{"formula": "AuGaBi", "sg": "P4/nmm", "xc": "DFT-PBE", "atomic volume [Å^3/atom]": 25}
{"formula": "Ba3Re2O9", "sg": "R-3m", "xc": "DFT-r2SCAN", "atomic volume [Å^3/atom]": 14}
{"formula": "K4Au5Bi", "sg": "Cm", "case": "treated as non-magnetic", "xc": "DFT-r2SCAN", "heat of formation [eV/atom]": -0.4}
{"formula": "Ba2VO4", "sg": "I4/mmm", "xc": "DFT-r2SCAN", "D_calc [g/cm^3]": 6.09, "formation energy with respect to competing phases [meV per atom]": 29, "E_coh [eV/atom]": 5.83}
{"formula": "ZrCo5", "sg": "F-43m", "xc": "DFT-r2SCAN", "atomic volume [Å^3/atom]": 13}
{"formula": "Pb3(PF6)F5", "sg": "P1", "xc": "DFT (LDA)", "net spin moment [μ_B/atom]": 0.0}
{"formula": "LiIrF4", "sg": "P21/c", "xc": "DFT-HSE06", "calculated smallest direct band-gap energy Eg,dir [eV]": 3.32}
{"formula": "HgIF", "sg": "P-6m2", "xc": "DFT-HSE06", "net spin moment [μ_B/atom]": 0.0}
{"formula": "Li2OsVO6", "sg": "R3", "xc": "DFT-r2SCAN", "calculated electronic band gap [eV]": 0.6}
{"formula": "MgNiF4", "sg": "Cmmm", "xc": "r2SCAN+U", "net spin moment [μ_B/atom]": 0.3}
{"formula": "BiMgF7", "sg": "Imma", "xc": "DFT-r2SCAN", "D_calc [g/cm^3]": 4.16, "E_coh [eV/atom]": 3.71}
{"formula": "NbMoSi2N5", "sg": "R3m", "xc": "DFT-r2SCAN", "D_calc [g/cm^3]": 5.50, "E_coh [eV/atom]": 6.14, "DOS(EF) [per eV per atom]": 0.04}
{"formula": "Mn2MoCl7", "sg": "C2", "xc": "r2SCAN+rVV10", "remark": "the magnetic order is undecided", "net spin moment [μ_B/atom]": 0.0}
{"formula": "Sr3Ni2O6", "sg": "I4/mmm", "xc": "r2SCAN+U", "atomic volume [Å^3/atom]": 13}
{"formula": "CsLiHg2Br6", "sg": "P-1", "xc": "DD-RSH-CAM with spin-orbit coupling", "calculated smallest vertical gap relative to the band gap Eg, both from DD-RSH-CAM [eV]": 0.18}
{"formula": "KScPt2", "sg": "R-3m", "xc": "DFT-r2SCAN", "heat of formation [eV/atom]": -0.5}
{"formula": "SrCoO3", "sg": "P63/mmc", "experiment": "SrCoO3 (cubic perovskite, Pm-3m): ordered moment 2.5 μB (single crystal, for Co, high-pressure synthesis), saturation moment per atom 0.5 μB", "xc": "DFT-r2SCAN", "maximum local magnetic moment [Bohr magnetons]": 0.77, "net magnetization [T]": 0.20, "absolute spin polarisation at the Fermi level [%]": 100, "energy by which FM order is favored over the best competing order [meV per magnetic atom]": 5}
{"formula": "Cu2GeSe3", "sg": "Cm", "experiment": "Cu2GeSe3 (Cc): volume 21.48 Å³/atom (293 K, diffraction)", "xc": "DFT-r2SCAN", "atomic volume [Å^3/atom]": 22}
{"formula": "ZnMnTi2O6", "sg": "R3", "xc": "r2SCAN+U", "heat of formation [eV/atom]": -2.7}
{"formula": "Li2B2S5", "sg": "Cmcm", "xc": "DFT-r2SCAN", "elastic shear modulus [GPa]": 9, "E [GPa]": 24}
{"formula": "Li3O3(O2)2", "sg": "Imm2", "xc": "DFT-r2SCAN", "remark": "the magnetic order is undecided", "maximum local magnetic moment [Bohr magnetons]": 0.43, "net magnetization [T]": 0.35, "absolute spin polarisation at the Fermi level [%]": 100, "energy by which FM order is favored over the best competing order [meV per magnetic atom]": 1}
{"formula": "RbLiMoO4", "sg": "P63", "xc": "DFT-r2SCAN", "atomic volume [Å^3/atom]": 18}
{"formula": "AuCrF5", "sg": "C2/c", "xc": "r2SCAN+U", "net spin moment [μ_B/atom]": 0.0}
{"formula": "V2TcSi", "sg": "Ama2", "xc": "DFT-r2SCAN", "heat of formation [eV/atom]": -0.7}
{"formula": "BaYCuTeSe2", "sg": "Cmcm", "xc": "DFT-HSE06", "heat of formation [eV/atom]": -1.7}
{"formula": "HgTe", "sg": "P-1", "xc": "DFT-r2SCAN", "net spin moment [μ_B/atom]": 0.0}
{"formula": "Cs2NaMnBr6", "sg": "C2/m", "xc": "r2SCAN+U", "atomic volume [Å^3/atom]": 35}
{"formula": "SrPb2NiO6", "sg": "R3", "xc": "r2SCAN+U", "D_calc [g/cm^3]": 8.04, "formation energy with respect to competing phases [meV per atom]": 58}
{"formula": "Ta4PtSi", "sg": "P4/nbm", "xc": "DFT-PBE", "D_calc [g/cm^3]": 15.33, "formation energy with respect to competing phases [meV per atom]": 12, "E_coh [eV/atom]": 7.62, "DOS(EF) [per eV per atom]": 0.24}
{"formula": "CsGaO2", "sg": "C2/c", "xc": "DFT-HSE06", "calculated electronic band gap [eV]": 4.7}
{"formula": "Yb2AsI", "sg": "R-3m", "xc": "DFT-r2SCAN", "atomic volume [Å^3/atom]": 29}
{"formula": "CoInF6", "sg": "P-1", "xc": "r2SCAN+U", "heat of formation [eV/atom]": -2.5}